| compound | space group | case | theory | atomic volume [A^3/atom] | lab value |
|---|---|---|---|---|---|
| FeCo2Ni | I4/mmm | - | BLYP | 11.6 | - |
| Hg₃ZnMg₂Sr₂Si₄ | Cm | ordered Cm structure with 50% unlike-atom pairs | r2SCAN | 22.0 | - |
| Ta3Ni | Pm-3n | - | vdW-DF-cx | 16.1 | - |
| Hf6CrSn2 | P-62m | +3.6% biaxial strain in the (10-10) plane | MACE-MPA-0 (machine-learned potential) | 21.6 | - |
| AuPt₄U | F-43m | - | r2SCAN | 17.8 | - |
| C₂N₂S₃ | Pnma | P = 4 GPa | HSE06+D3 | 16.1 | C2N2S3 (Pnma) at ambient pressure: volume = 20.20 Å³/atom (diffraction) |
| MgZn3Hg2Te6 | C2 | -0.8% biaxial strain in the (001) plane | PBEsol | 30.7 | - |
| Y₃Sb₂Bi | P-3m1 | - | PET-OMat-S (machine-learned potential) | 30.5 | - |